Calculated properties

## hexagonal BiOF (space group P6$_{3}$mc, no. 186)
DFT-LDA results
calculated minimum direct band gap: 3.276 eV
observed: BiOF (P4/nmm): band gap = 3.64 eV (optical gap)

## tetragonal ReAlSi (space group I4mm, no. 107)
SevenNet-0 (machine-learned potential) results
mean atomic volume: 14 Å³ per atom

## tetragonal Cs$_{2}$N$_{3}$I (space group P4/mbm, no. 127)
HSE06 hybrid DFT results
calculated band-gap energy: 5.3 eV

## tetragonal CdAs$_{2}$ (space group I4$_{1}$22, no. 98)
DFT (PBEsol) results
minimum optical phonon frequency ω$_{min}$ at the Γ point (imaginary modes negative): 49.95 1/cm
orientation-averaged phonon thermal conductivity at 300 K: 2.939 W/mK
κ$_{lat}$ ⊥ c at 300 K: 2.175 W/mK
κ$_{L}$,c(300 K): 4.467 W/mK
lattice thermal conductivity (κ$_{xx}$ + κ$_{yy}$ + κ$_{zz}$)/3 at 300 K with one isotope per element: 2.955 W/mK

## tetragonal SrCu$_{2}$O$_{2}$ (space group I4$_{1}$/amd, no. 141), +1.6% uniaxial deformation along [110]
r2SCAN meta-GGA results
minimum optical phonon frequency ω$_{min}$ at the Γ point (imaginary modes negative): 56.50 1/cm
⟨ε$_{∞}$⟩: 5.544
zero-frequency electronic refractive index (directional average): 2.355

## Ti2IrB2 (space group P4/mbm)
SevenNet-0 (machine-learned potential) results
remark: doubtful: it relaxed to a cell whose proportions differ from the given one's by over 8%
C44: 134.1 GPa
Poisson's ratio ν$_{H}$ in the Hill approximation: 0.347
polycrystalline P-wave velocity: 6.421 km s⁻¹
shear sound speed (polycrystalline): 3.111 km s⁻¹
θ$_{D}$ from the mean sound velocity: 464.7 K

## VCrNi8 (space group P4/m)
DFT (PBEsol) results
mean atomic volume: 11 Å³ per atom

## cubic CrGe (space group P2$_{1}$3, no. 198), biaxially strained by +0.5% in the (001) plane
r2SCAN meta-GGA results
minimum optical phonon frequency ω$_{min}$ at the Γ point (imaginary modes negative): 118.0 1/cm

## trigonal SrSWO$_{6}$ (space group P3, no. 143)
optB88-vdW results
mean atomic volume: 14 Å³ per atom

## monoclinic Sn$_{2}$Pt$_{2}$S$_{6}$TeSe (space group Cm, no. 8)
MS1 results
remark: doubtful: it includes the strain energy of another functional's geometry
ΔE$_{f}$: -0.4 eV per atom

## MgZnO2 (space group R-3m), +1.6% uniaxial strain along [0001]
revM06 results
calculated band-gap energy: 6.2 eV
observed: Mg0.5Zn0.5O (alloy): band gap = 4.5 eV (film, metastable solid solution)

## trigonal CdGeTeO$_{6}$ (space group P312, no. 149)
HSE06 hybrid DFT results
calculated band-gap energy: 3.9 eV

## orthorhombic ordered Sn$_{0.2}$Si$_{0.8}$C (space group Imm2, no. 44)
DD-r2SCANH results
calculated minimum direct band gap: 2.107 eV

## hexagonal Mg$_{4}$Cu$_{2}$SnGe (space group P-6m2, no. 187)
r2SCAN meta-GGA results
density of states N(E) averaged over approximately E$_{F}$ ± 0.2 eV: 0.317 states/eV per atom

## trigonal CuAu$_{2}$BiIn (space group P3m1, no. 156)
HSE06 hybrid DFT results
minimum optical phonon frequency ω$_{min}$ at the Γ point (imaginary modes negative): 36.54 1/cm

## trigonal HfSnSSe$_{3}$ (space group P3m1, no. 156), at p = 1.5 GPa
HSE06 hybrid DFT results
calculated band-gap energy: 1.2 eV